First-principles data

At the r2SCAN+D3(BJ)-ATM+SOC level, MgCdRh₈Zn₄Ge₂ (I4/mmm) shows a formation energy of -0.51 eV per atom.
At the GGA-PBEsol level, Ca2CoNi3 (C2/m) shows a shortest distance from Co to its first shell of neighbours of 2.472 Å and a longest distance from Co to its first shell of neighbours of 2.484 Å.
At the LDA level, C8H14O4 (P1) (-1% biaxial strain in the (010) plane) (remark: doubtful: the cell may not be fully relaxed) shows a calculated smallest direct gap of 5.019 eV.
According to LDA, FePd₂Cu (I4/mmm) (spins up-down-up-down) has a largest spin moment on one atom of 2.973 μB and an energy relative to the parallel start of 145.7 meV per Fe atom.
According to BLYP, PdIn₂ (I4/mcm) has a formation energy of -0.31 eV per atom.
At the r²SCAN level, CsLaSTe (R3m) (-2.4% biaxial strain in the (0001) plane) shows an energy relative to the unstrained cell of 9.194 meV/atom and a mean in-plane stress, positive in tension of -1.624 GPa.
At the r²SCAN level, NbNi₂ (P6₃/mmc) shows a density of 9.184 g/cm³, a mean distance to the nearest neighbour of 2.484 Å, a lattice constant a of 4.761 Å, a lattice constant c of 7.748 Å and a mean distance from the Ni site to its 6 nearest neighbours of 2.382 Å.
According to GGA-PBEsol, MgPb₃S₄ (R-3m) (remark: doubtful: the gap is so narrow that the bands may be inverted) has a hole mass (harmonic mean over directions) of 0.178 m_e.
According to r2SCAN0, SrAgTeCl (P4/nmm) has a calculated smallest direct gap of 3.299 eV.
According to r²SCAN, Ta₃Mo₅ (R32) has a density of 12.65 g/cm³, a mean distance to the nearest neighbour of 2.632 Å, a lattice constant a of 7.238 Å, a lattice constant c of 8.877 Å and a mean distance from the Mo site to its first shell of neighbours of 2.935 Å.
At the MACE-MPA-0 (machine-learned potential) level, Nb₈Fe (Fmmm) shows a volume of 17.5 Å³ per atom.
At the PET-OMAD-S (machine-learned potential) level, cubic BaNbO₃ (-1% biaxial strain in the (110) plane) shows a volume of 13.4 Å³ per atom. In experiments on unstrained BaNbO3 (Pm-3m), the volume is 13.18 Å³/atom (diffraction).
At the GGA-PBEsol level, Sr₂AuAl (R3m) shows a volume of 34.5 Å³ per atom.
At the GGA-PBEsol level, Fe₄Co₂PdNi (P4mm) (at 6 GPa) shows a volume of 11.2 Å³ per atom.
According to PET-OMat-S (machine-learned potential), Mn₃Co₅ (Pmm2) (+1.5% biaxial strain in the (001) plane) has a volume of 10.7 Å³ per atom.
According to r²SCAN, Co₂Sn₃ (C2/m) has a density of 8.354 g/cm³, a mean distance to the nearest neighbour of 2.515 Å, a lattice constant a of 17.36 Å, a lattice constant b of 3.998 Å, a lattice constant c of 8.353 Å and a β of the conventional cell of 102.8 °.
According to GGA-PBEsol, Co4Ni (Immm) (+2% biaxial strain in the (100) plane) has a lattice constant a of 2.406 Å, a lattice constant b of 3.554 Å, a lattice constant c of 12.45 Å, a density of 9.185 g/cm³, a mean distance to the nearest neighbour of 2.406 Å and a shortest distance from Ni to its first shell of neighbours of 2.406 Å.
According to GLLB-SC, HfTi₂S₆ (C2/m) (on the lattice of HfZr2S6) (remark: doubtful) has a mean electron effective mass of 1.20 electron masses.
According to GW (G0W0@r2SCAN), NaBaHgBi (F-43m) (+1.5% biaxial strain in the (111) plane) has a calculated band gap of 1.19 eV.
According to PET-OMat-S (machine-learned potential), WTa₃Co₇Cu (P3m1) has a shear modulus (Hill average) of 87.33 GPa, a Young's modulus (Hill average) of 231.2 GPa, an elastic constant C11 of 370.3 GPa, an elastic constant C12 of 141.8 GPa, an elastic constant C13 of 146.2 GPa and an elastic constant C33 of 359.9 GPa.
At the r2SCAN+rVV10 level, Ta₂WPtSe₈ (P-6m2) shows a density of states within about 0.4 eV of the Fermi level of 0.510 states/eV per atom.
At the r²SCAN level, CoCrRhSe₄ (Cm) (spins up-up-down) shows a largest spin moment on one atom of 2.824 μB.
At the r²SCAN level, HfZr2Pt4Sb4 (I-42m) (remark: doubtful) shows a hole mass (harmonic mean over directions) of 0.494 m_e.
According to LDA, AuAg (P2₁/m) has a density of states within about 0.2 eV of the Fermi level of 0.251 states/eV per atom.
At the HSE06 level, ScNi₂TaO₆ (R3) shows a calculated smallest direct gap of 4.803 eV, a shear modulus (Hill average) of 86.54 GPa, a Young's modulus (Hill average) of 225.6 GPa, an elastic constant C11 of 310.3 GPa, an elastic constant C12 of 142.2 GPa and an elastic constant C13 of 132.8 GPa.
According to QSGW, GaAl₃P₄ (Pmm2) (+1.5% biaxial strain in the (100) plane) has a calculated smallest direct gap of 2.381 eV.
At the SCAN+rVV10 level, C₃BrN (P2₁/m) shows a calculated smallest direct gap of 4.099 eV.
At the HSE06 level, Sn₃Si₃N₈ (C2) shows a calculated smallest direct gap of 2.939 eV.
According to r2SCAN+D3(BJ), Bi₂Se₃S (Cm) has a formation energy of -0.37 eV per atom.
According to HISS+SOC, AlGa₄NP₄ (R3m) (on the lattice of AlGa4NAs4) has a calculated band gap of 1.03 eV.
At the SevenNet-l3i5 (machine-learned potential) level, Hf2Mn2Zn (Immm) (remark: doubtful: it relaxed to a cell whose proportions differ from the given one's by over 8%) shows a bulk modulus of 170 GPa.
According to GGA-PBEsol, Sc2CoAs (Amm2) (+1.2% biaxial strain in the (010) plane) has a volume of 17.0 Å³ per atom.